Simulation summary

Task: estimate the r²SCAN+D3(BJ) result for orthorhombic W2TiMoSe8 (space group No. 25) (biaxial ε∥ = +2%, (010) plane).
Answer: first-shell W bond distance (max.) 2.549 Å and (010) out-of-plane strain -0.836 %

Q: What does WC give for monoclinic ordered Sn0.2Si0.8 (space group No. 8) (biaxial ε∥ = +0.5%, (010) plane)?
A: The strain energy Es is 0.608 meV/atom and the mean in-plane stress (negative in compression) is 0.841 GPa.

Task: estimate the LDA result for orthorhombic Cd5Al3 (space group No. 22) (remark: without LO-TO splitting).
Answer: top zone-centre optical mode 237 cm⁻¹

Task: estimate the PET-OMat-S (machine-learned potential) result for cubic LiZnAuSn (space group No. 216) (remark: without LO-TO splitting).
Answer: top zone-centre optical mode 246 cm⁻¹

Q: What does PBEsol give for Fe7W (space group Im-3m) (+1.5% shear strain between [110] and [001])?
A: The net spin moment is 1.73 Bohr magnetons per atom.

Q: What does HSE06@PBE give for trigonal Y2O2Se (space group No. 164)?
A: The calculated VBM–CBM gap is 3.19 eV.

Q: What does PBE give for α-NaAlO2 (space group No. 166) (uniaxial [1-100] strain of +0.5%) (remark: without LO-TO splitting)?
A: The top zone-centre optical mode is 649 cm⁻¹.

Task: estimate the r²SCAN+D3(BJ)-ATM result for monoclinic ordered HgS0.25Se0.75 (space group No. 8) (remark: doubtful: it includes the strain energy of another functional's geometry).
Answer: enthalpy of formation -0.24 eV per atom

Q: What does GLLB-SC give for monoclinic HfSnS3O (space group No. 8) (uniaxial ε_[010] = +3.6%, ε⊥ = 0)?
A: The calculated smallest direct gap is 1.594 eV.

Task: estimate the PET-OMat-S (machine-learned potential) result for monoclinic Nb4SbAsBi2 (space group No. 7).
Answer: Hill-averaged shear modulus GH 51.49 GPa and Young's modulus E in the Hill approximation 135.4 GPa

Task: estimate the CHGNet 0.3.0 (machine-learned potential) result for zincite (ZnO).
Answer: average volume per atom 12.4 Å³/atom
Measurements on it find a volume of 11.90 Å³/atom (293 K, diffraction).

Task: estimate the MACE-MPA-0 (machine-learned potential) result for orthorhombic TiZr2S6 (space group No. 71) (remark: doubtful: it relaxed to a cell whose proportions differ from the given one's by over 8%).
Answer: compression modulus 103 GPa

Task: estimate the HSE06@PBE result for LiTaTeO6 (space group Imma).
Answer: calculated smallest direct gap 4.823 eV

Task: estimate the PBEsol result for tetragonal CdZn2As2 (space group No. 111) (lattice fixed to that of CdZn2P2).
Answer: average nearest-neighbor distance ⟨dNN⟩ 2.476 Å and mean As-site bond distance (CN = 6) 2.516 Å

Q: What does PBE give for monoclinic GaBO2Te (space group No. 9) (remark: doubtful: it includes the strain energy of another functional's geometry)?
A: The enthalpy of formation is -1.11 eV per atom.

Q: What does vdW-DF-cx give for rhombohedral CoNiSi4 (space group No. 166) (biaxial ε∥ = +1%, (0001) plane)?
A: The density of states N(E) averaged over approximately EF ± 0.2 eV is 0.202 states/eV per atom, the strain energy Es is 2.644 meV/atom and the mean in-plane stress (negative in compression) is 3.235 GPa.

Task: estimate the LDA result for tetragonal SrAg2BiP (space group No. 107).
Answer: density of states N(E) averaged over approximately EF ± 0.2 eV 0.449 states/eV per atom

Q: What does PBE give for orthorhombic K4Li2AsP (space group No. 38) (biaxial ε∥ = -3%, (001) plane)?
A: The calculated smallest direct gap is 1.106 eV.

Task: estimate the EAM (force field) result for trigonal AlNiCu (space group No. 156) (remark: doubtful: it relaxed to a cell whose proportions differ from the given one's by over 8%).
Answer: average volume per atom 13.1 Å³/atom

Task: estimate the rev-vdW-DF2 result for trigonal ordered Sn0.25Si1.75C (space group No. 156).
Answer: average volume per atom 14.0 Å³/atom

Task: estimate the PBEsol result for cubic GaP (space group No. 205).
Answer: average volume per atom 18.4 Å³/atom
In experiments on GaP (F-43m), the volume is 20.24 Å³/atom (diffraction).

Q: What does PBE give for trigonal Sn3STe2 (space group No. 164)?
A: The volumetric mass density is 5.928 g cm⁻³, the average nearest-neighbor distance ⟨dNN⟩ is 3.076 Å, the a is 4.404 Å, the lattice constant c is 10.73 Å and the mean Sn-site bond distance (CN = 6) is 3.112 Å.

Q: What does PBEsol give for trigonal Li2AgHF2 (space group No. 164) (biaxial ε∥ = -2.25%, (0001) plane)?
A: The a is 2.844 Å, the lattice constant c is 8.250 Å, the volumetric mass density is 4.619 g cm⁻³, the average nearest-neighbor distance ⟨dNN⟩ is 2.061 Å, the shortest H–neighbor distance in the first coordination shell is 2.030 Å and the first-shell H bond distance (max.) is 2.030 Å.

Task: estimate the PBE result for monoclinic ordered Sn0.125Si0.875 (space group No. 6).
Answer: average volume per atom 22.1 Å³/atom